ErZn12 (I4/mmm): calculated and measured properties

Volume
- measured: 15.65 Å³/atom (diffraction)
- calculated, r2SCAN meta-GGA: 14.97 Å³/atom
- calculated, OFR2: 14.62 Å³/atom